Calculated properties

Compound, Space group, System, Theory, Result, expt.
InGa2AsSb2, #119, applied [001]–[110] shear of +3%, PBEsol, "near-Fermi-level density of states (DOS, window half-width ≈ 0.2 eV) 0.385 states/eV per atom; shearing stress (τ) 0.647 GPa", -
NbMoRuCo, Pmmm, +0.5% biaxial strain in the (100) plane, r2SCAN, "near-Fermi-level density of states (DOS, window half-width ≈ 0.2 eV) 0.991 states/eV per atom; avg. Fermi velocity v_F 4.733 10⁵ m/s", -
Al2CoIr, #225, -, r2SCAN, "near-Fermi-level density of states (DOS, window half-width ≈ 0.2 eV) 0.357 states/eV per atom; avg. Fermi velocity v_F 3.524 10⁵ m/s", -
VGe3, #223, -, LDA, "near-Fermi-level density of states (DOS, window half-width ≈ 0.2 eV) 0.560 states/eV per atom; maximum local spin moment 1.704 μB", -
titanium(IV) sulfide (TiS2), #164, (0001)-plane biaxial strain: -3%, PBE+D3(BJ), "near-Fermi-level density of states (DOS, window half-width ≈ 0.2 eV) 0.230 states/eV per atom; avg. Fermi velocity v_F 4.202 10⁵ m/s; strain energy 19.19 meV/atom; direction-averaged in-plane stress σ_ip (positive for tension) -5.611 GPa", -
ordered W0.5Mo0.5, #65, -, rSCAN, "near-Fermi-level density of states (DOS, window half-width ≈ 0.2 eV) 0.501 states/eV per atom; avg. Fermi velocity v_F 8.145 10⁵ m/s", -
MnN, P63mc, +2% biaxial strain in the (0001) plane, WC, "near-Fermi-level density of states (DOS, window half-width ≈ 0.2 eV) 0.795 states/eV per atom; avg. Fermi velocity v_F 2.931 10⁵ m/s; spin polarisation near the Fermi level -48.72 %; maximum local spin moment 1.052 μB", "unstrained MnN (theta-MnN, tetragonally distorted NaCl type, I4/mmm): ordered moment 3.3 μB (for Mn, 300 K, neutron powder diffraction)"
Ti2NbZrSi4, #25, -, PBEsol, "near-Fermi-level density of states (DOS, window half-width ≈ 0.2 eV) 0.558 states/eV per atom", -